{"compound": "SrCaW2O8", "space_group": "I-4", "method": "PBEsol", "G_H [GPa]": 31.25, "VRH-averaged elastic modulus E [GPa]": 82.44, "maximum phonon frequency at Γ (simulation cell) [cm^-1]": 910.5, "formation energy referenced to the I41/a phases of CaWO4 and SrWO4 [meV/atom]": 7.766, "Poisson's ratio from the Hill-averaged bulk and shear moduli": 0.319, "polycrystalline longitudinal sound velocity [km/s]": 4.319}
{"compound": "NiAgRu2", "space_group": "I4/mmm", "method": "PET-OMat-S (machine-learned potential)", "G_H [GPa]": 60.04, "VRH-averaged elastic modulus E [GPa]": 164.2, "elastic tensor component C11 [GPa]": 278.8, "elastic tensor component C12 [GPa]": 187.4, "elastic tensor component C13 [GPa]": 170.6, "elastic tensor component C33 [GPa]": 248.9}
{"compound": "tetragonal ordered AlP0.75As0.25", "space_group": "#115", "method": "GFN1-xTB (tight binding)", "G_H [GPa]": 35.47, "VRH-averaged elastic modulus E [GPa]": 90.93, "elastic tensor component C11 [GPa]": 124.8, "elastic tensor component C12 [GPa]": 29.93, "elastic tensor component C13 [GPa]": 53.92, "elastic tensor component C33 [GPa]": 100.2}
{"compound": "BeZnS2", "space_group": "P-4m2", "method": "PET-OMAD-S (machine-learned potential)", "G_H [GPa]": 45.75, "VRH-averaged elastic modulus E [GPa]": 116.2, "elastic tensor component C11 [GPa]": 151.6, "elastic tensor component C12 [GPa]": 33.19, "elastic tensor component C13 [GPa]": 64.71, "elastic tensor component C33 [GPa]": 128.2}
{"compound": "wurtzite ZnSe", "space_group": "P63mc", "method": "PBEsol", "G_H [GPa]": 28.16, "VRH-averaged elastic modulus E [GPa]": 73.89, "elastic tensor component C11 [GPa]": 105.8, "elastic tensor component C12 [GPa]": 50.59, "elastic tensor component C13 [GPa]": 38.24, "experiment": "ZnSe (F-43m): shear modulus 29 GPa (polycrystal, 298 K), Young's modulus 70.3 GPa (polycrystal, CVD)"}
{"compound": "tetragonal TlInSe2", "space_group": "#140", "method": "PBEsol", "G_H [GPa]": 14.83, "VRH-averaged elastic modulus E [GPa]": 38.21, "elastic tensor component C11 [GPa]": 46.30, "elastic tensor component C12 [GPa]": 17.93, "elastic tensor component C13 [GPa]": 17.51, "elastic tensor component C33 [GPa]": 78.82, "experiment": "C11 42.11 GPa (single crystal, ultrasonic pulse-echo overlap), C12 12.59 GPa (single crystal, ultrasonic pulse-echo overlap), C13 8.93 GPa (single crystal, ultrasonic pulse-echo overlap), C33 83.54 GPa (single crystal, ultrasonic pulse-echo overlap)"}
{"compound": "cubic ordered Ta0.5Nb0.5W", "space_group": "#216", "method": "PET-OMAD-S (machine-learned potential)", "G_H [GPa]": 67.29, "VRH-averaged elastic modulus E [GPa]": 183.6, "elastic tensor component C11 [GPa]": 318.7, "elastic tensor component C12 [GPa]": 179.3, "elastic tensor component C44 [GPa]": 65.73, "Poisson's ratio from the Hill-averaged bulk and shear moduli": 0.364}
{"compound": "scheelite-type BaMoO4", "space_group": "#88", "system": "at 6 GPa", "method": "PBEsol", "G_H [GPa]": 27.41, "VRH-averaged elastic modulus E [GPa]": 74.57, "elastic tensor component C11 [GPa]": 129.2, "elastic tensor component C12 [GPa]": 94.51, "elastic tensor component C13 [GPa]": 67.58}